Calculated properties

Within PBEsol, SiO2 (P6222) is found to have a CBM effective mass of 0.53 m_0. Experiment gives SiO2 (amorphous) an electron mass of 0.5 m_e (film, tunnelling effective mass, thermally grown thin oxide, Fowler-Nordheim tunnelling).
Within r2SCAN, BiTiO3 (R-3c) is found to have an atomic volume of 12 A^3/atom.
Lu3AlO6 (Cmc2_1) (+3.6% biaxial strain in the (100) plane, other dimensions held) was studied in r2SCAN (remark: doubtful), where its orientationally averaged effective hole mass (harmonic average) equals 1.789 m_0.
AgCuBi2O2S2 (P-4m2) was studied in HSE06+D3(BJ), where its calculated band gap equals 1.5 eV.
RbGeCl3 (Amm2) was studied in PBEsol (remark: doubtful: two programs disagree under PBEsol), where its calculated band gap equals 0.7 eV. When RbGeCl3 (P21/m) is measured, the optical gap is 3.9 eV (powder, UV-visible absorption edge).
SrLi2Pd (Cmcm) was studied in r2SCAN, where its elastic Debye temperature θD equals 225.2 K.
Ca8Co (Fm-3m) was studied in HSE06, where its atomic volume equals 39 A^3/atom.
Mg3Cd4Se7 (R3m) was studied in PBEsol, where its elastic Debye temperature θD equals 200.8 K.
As2SeTe2 (R-3m) was studied in optB88-vdW, where its CBM effective mass equals 0.08 m_0.
ScPd2Ga4 (R-3m) (+2% uniaxial strain along [11-20], other dimensions held) was studied in HSE12s, where its density of states within about 0.2 eV of the Fermi energy equals 0.293 states/eV per atom, its strain-induced change in total energy equals 3.434 meV per atom and its σ (uniaxial, tension positive) equals 3.211 GPa.
K2PdO2 (Immm) was studied in PBEsol, where its B0 equals 62 GPa.
V2Pt6B (Fm-3m) was studied in r2SCAN+SOC, where its density of states within about 0.2 eV of the Fermi energy equals 0.888 states/eV per atom, its maximum site-projected spin moment equals 2.257 Bohr magnetons and its largest orbital moment magnitude on any atom equals 0.095 Bohr magnetons.
NbS3-I (P-1) (+3% shear strain between [100] and [010]) was studied in HSE06+D3, where its calculated lowest direct bandgap equals 1.489 eV, its strain-induced change in total energy equals 1.933 meV per atom and its τ equals 1.088 GPa. As measured, unstrained NbS3 (type II, P21/m) has a band gap of 0.38 eV (Peierls gap 2Δ of the charge-density-wave state).
Within mBEEF, 1T-TiTe2 (P-3m1) (-3% biaxial strain in the (11-20) plane) is found to have a density of states within about 0.2 eV of the Fermi energy of 0.414 states/eV per atom and a ⟨vF⟩ of 4.419 10⁵ m/s.
Within r2SCAN+SOC, AuCu2Mg (I-4m2) is found to have an E_f of -0.2 eV/atom.
Within PBEsol, Cu2ZnGaTe4 (C2) is found to have an atomic volume of 26 A^3/atom.
Within SOGGA, Sc6AsN5 (P31m) (-0.5% biaxial strain in the (0001) plane) is found to have a calculated lowest direct bandgap of 1.718 eV.
Within PBEsol, MgMnTeO6 (P312) (at 6 GPa) (remark: not the ground state) is found to have a CBM effective mass of 0.84 m_0.
Within r2SCAN, Ni2CoAl4 (R-3m) is found to have an atomic volume of 14 A^3/atom.
V6Ga2C (I4/mmm) (-0.75% biaxial strain in the (100) plane) was studied in BEEF-vdW (remark: doubtful: the cells may differ in a second way, such as a distortion that only some of them made, so their differences needn't come from the stated change), where its density of states within about 0.2 eV of the Fermi energy equals 0.793 states/eV per atom.
Within HSE06, La4PdPS2 (P2/m) is found to have a calculated band gap of 0.0 eV.
Within r2SCAN, Re6CoNi (P-6m2) (on the lattice of Cu6CoNi) is found to have a mean NN distance of 2.455 Å and a ⟨dNN⟩ (Re site, 12-fold coordination) of 2.533 Å.
Ag2CuPS4 (I-42m) was studied in PBEsol, where its atomic volume equals 19 A^3/atom.
MgS (P4_2/mnm) was studied in HSE06, where its E_f equals -1.5 eV/atom. In experiments on MgS (Fm-3m), the formation enthalpy is -346 kJ/mol (298.15 K).
AgGaSe2 (P3m1) (on the lattice of AgGaS2) was studied in HSE06, where its calculated band gap equals 0.8 eV. As measured, unstrained AgGaSe2 (I-42d) has a band gap of 1.83 eV.
MnAg2Ga (P4/mmm) was studied in PBEsol, where its E_f equals 0.1 eV/atom.
Within MVS, HfVSn2S8 (P3m1) (-0.5% biaxial strain in the (0001) plane) is found to have a calculated band gap of 0.0 eV.
AgCuIn2S4 (I-42m) was studied in r2SCAN, where its onset energy of strong light absorption (abs. coeff. 10/μm) equals 1.960 eV, its reflectance R at λ = 589 nm equals 24.37 %, its real part of the complex refractive index at 589 nm equals 2.803, its 589 nm extinction coefficient equals 0.601, its real part of the complex refractive index at 193 nm equals 2.319 and its 193 nm extinction coefficient equals 1.659.
MnB2 (P6/mmm) was studied in PBEsol+DMFT, where its largest lasting magnetic moment of any d shell in the paramagnetic regime equals 1.552 Bohr magnetons and its maximum equal-time d-shell moment equals 2.323 Bohr magnetons.
K2TaBr6 (Fm-3m) was studied in PET-MAD-S 1.6 (machine-learned potential), where its E_f equals -1.6 eV/atom.
Within r2SCAN, Cs2BiSbO4 (C2) is found to have a ⟨dNN⟩ (Cs site, 6-fold coordination) of 3.179 Å.
Within PBEsol, Hf2SiNi4Ge4 (Immm) (remark: without LO-TO splitting) is found to have a highest optical phonon frequency at Γ of 295 1/cm.